Simulation summary

formula	symmetry	case	functional	remark	result	experiment
Ag2 Hg1 S3 Se1 Si1	Cm	-	DFT (LDA)	doubtful: the gap is so narrow that the bands may be inverted	conduction-band effective mass 0.11 m0	-
Mg2 S4 Ti1	P-3m1	-	DFT (PBEsol)	-	total (electronic + ionic) dielectric constant 12.2	-
Be1 Hg3 S2 Se2	Cmm2	-	hybrid DFT (HSE06)	-	computed bandgap energy 1.01 eV	-
CaSn2S3	P-3m1	-	DFT (PBEsol)	-	V/N 23.7 A^3/atom	-
Cd2 Mg1 Y2 Zn2	P-1	-	SG4	-	mean density of states in a window of roughly ±0.4 eV centred on EF 0.600 states/eV per atom	-
MgTaCo2	Fm-3m	-	LAK	-	computed bandgap energy 0.00 eV	-
Ca2 Sb2 Se1 Sr2	I4/mmm	-	DFT (PBEsol)	-	V/N 33.6 A^3/atom	-
Hf2CoCu3Al2	P3m1	+1.6% uniaxial strain along [11-20]	DFT (r2SCAN)	-	lattice constant a 4.135 Å; cell length c 7.944 Å; theoretical density 9.230 g/cm^3; average nearest-neighbour interatomic distance 2.502 Å; shortest Cu–X distance (X in the first shell) 2.473 Å; longest Cu bond length in the first coordination shell 2.791 Å	-
Fe1 Ni9 Ti2	P4/mmm	-	DFT (r2SCAN)	-	bulk modulus K 213 GPa	-
Ru2 Si1	P-62m	-	DFT (LDA)	-	computed bandgap energy 0.00 eV	-
Al1 Pd2	C2/m	-	r2SCAN+SOC	-	V/N 14.4 A^3/atom	-
Ag5 F2 O4 P1	Amm2	+3% uniaxial strain along [100]	SevenNet-l3i5+D3(BJ) (machine-learned potential)	-	V/N 13.9 A^3/atom	-
Mg2 Pb1 S3	P3m1	-	MACE-MPA-0 (machine-learned potential)	-	elastic stiffness c11 55.52 GPa; elastic stiffness c12 39.26 GPa; elastic stiffness c13 28.84 GPa; elastic stiffness c33 84.47 GPa; elastic stiffness c44 -7.62 GPa	-
Cu1 Pb1 Y1	P63/mmc	-	DFT (PBEsol)	-	theoretical density 9.128 g/cm^3; average nearest-neighbour interatomic distance 2.815 Å; lattice constant a 4.545 Å; cell length c 7.314 Å; ⟨d⟩ from the Y site to its 12 NNs 3.198 Å	-
Ga1 In3 N3 Sb1	P3m1	+0.5% uniaxial strain along [0001]	r2SCAN+rVV10	-	lattice constant a 3.361 Å; cell length c 15.09 Å; theoretical density 6.502 g/cm^3; average nearest-neighbour interatomic distance 2.163 Å; shortest N–X distance (X in the first shell) 1.923 Å; longest N bond length in the first coordination shell 2.212 Å	-
Sc1 Se3 Si1	P-31m	-	DFT (LDA)	doubtful	conduction-band effective mass 0.92 m0	-
Ba3SrCu4O8	Cm	+1% biaxial strain in the (010) plane	MACE-MPA-0 (machine-learned potential)	-	V/N 16.7 A^3/atom	-
C4 Si1 Ta2 Zr1	R3m	-	PET-OMat-S (machine-learned potential)	without LO-TO splitting	maximum zone-center phonon frequency (no LO-TO splitting) 674 1/cm	-
Al3 Co3 Mo1 Ta1	Pmm2	-	rVV10	-	V/N 13.8 A^3/atom	-
As4 Te3	R-3m	-	DFT (PBEsol)	-	elastic stiffness c33 69.34 GPa; elastic stiffness c44 54.84 GPa; Poisson's ratio νH in the Hill approximation 0.235; polycrystalline longitudinal sound velocity 3.991 km/s; polycrystalline shear wave velocity 2.349 km/s; elastic Debye temperature θD 265.4 K	-
NbO2 (niobium dioxide)	Fm-3m	-	hybrid DFT (HSE06)	-	V/N 10.1 A^3/atom	NbO2 (I41/a): volume = 11.59 Å³/atom (diffraction)
Au2 In5 Sb1 Sn1	Imm2	-	DFT (LDA)	-	mean density of states in a window of roughly ±0.2 eV centred on EF 0.406 states/eV per atom	-
Ag3 Ge1 S4	Pmn21	-	MACE-MPA-0 (machine-learned potential)	-	V/N 23.1 A^3/atom	-
wurtzite indium antimonide	-	+1.2% uniaxial strain along [0001]	DFT (PBEsol)	-	V/N 34.9 A^3/atom	unstrained InSb (F-43m): volume = 33.98 Å³/atom (diffraction)